Computed values

DFT (PBEsol) gives AlSb in F-43m, cubic a Poisson's ratio (Hill average) of 0.260, a Vickers hardness (empirical estimate) of 4.347 GPa, a longitudinal speed of sound in a polycrystal of 4.657 km/s, a transverse speed of sound in a polycrystal of 2.652 km/s and an elastic Debye temperature of 281.9 K. When it is measured, the Poisson's ratio is 0.33 (zincblende), the Knoop hardness is 4 GPa, the longitudinal speed of sound is 4.85 km/s (298 K), the transverse speed of sound is 2.84 km/s and the Debye temperature is 292 K (zincblende, 300 K).
DFT-LDA predicts that VMn in Pm-3m, cubic has a Poisson's ratio (Hill average) of 0.300, a longitudinal speed of sound in a polycrystal of 7.602 km/s, a transverse speed of sound in a polycrystal of 4.063 km/s and an elastic Debye temperature of 605.4 K.
DFT (PBEsol) gives rock-salt InN in Fm-3m, cubic a Poisson's ratio (Hill average) of 0.255, a longitudinal speed of sound in a polycrystal of 6.123 km/s, a transverse speed of sound in a polycrystal of 3.510 km/s and an elastic Debye temperature of 499.4 K. In the lab, InN (P63mc) shows a Debye temperature of 660 K (calorimetric, fit over narrow temperature range, heat capacity Debye fit).
DFT (PBE) predicts that cubic SrZrO3 in Pm-3m has a Poisson's ratio (Hill average) of 0.251, a longitudinal speed of sound in a polycrystal of 7.307 km/s, a transverse speed of sound in a polycrystal of 4.215 km/s and an elastic Debye temperature of 568.9 K. When SrZrO3 (Pnma) is measured, the Poisson's ratio is 0.25.
DFT (PBE) gives GaP in F-43m, cubic (in the GaAs lattice) a Poisson's ratio (Hill average) of 0.112, a longitudinal speed of sound in a polycrystal of 5.264 km/s, a transverse speed of sound in a polycrystal of 3.479 km/s and an elastic Debye temperature of 394.8 K. Measurements on unstrained GaP (F-43m) find a Poisson's ratio of 0.31 (single crystal), a longitudinal speed of sound of 6.3 km/s and a transverse speed of sound of 3.75 km/s. Measurements on unstrained GaP (zincblende, F-43m) find a Debye temperature of 456 K.
DFT-LDA predicts that RbCdBr3 in Pm-3m has a Poisson's ratio (Hill average) of 0.312, a longitudinal speed of sound in a polycrystal of 3.357 km/s, a transverse speed of sound in a polycrystal of 1.754 km/s and an elastic Debye temperature of 185.0 K.
DFT (PBEsol) gives alpha-Sn in Fd-3m, cubic a Poisson's ratio (Hill average) of 0.279, a Vickers hardness (empirical estimate) of 3.280 GPa, a longitudinal speed of sound in a polycrystal of 3.543 km/s, a transverse speed of sound in a polycrystal of 1.962 km/s and an elastic Debye temperature of 199.0 K. Measurements on it find a Debye temperature of 210 K (gray). Measurements on Sn (I41/amd) find a Knoop hardness of 7.2 kgf/mm² (polycrystal, 25 g load), a longitudinal speed of sound of 3380 m/s (293 K) and a transverse speed of sound of 1.67 km/s (polycrystal, 295 K). Measurements on Sn (tetragonal, I41/amd) find a Poisson's ratio of 0.33 (298 K).
DFT (PBEsol) predicts that rock-salt ScN in Fm-3m has a Poisson's ratio (Hill average) of 0.191, a longitudinal speed of sound in a polycrystal of 9.979 km/s, a transverse speed of sound in a polycrystal of 6.165 km/s and an elastic Debye temperature of 905.2 K. In experiments on it, the Debye temperature is 721 K.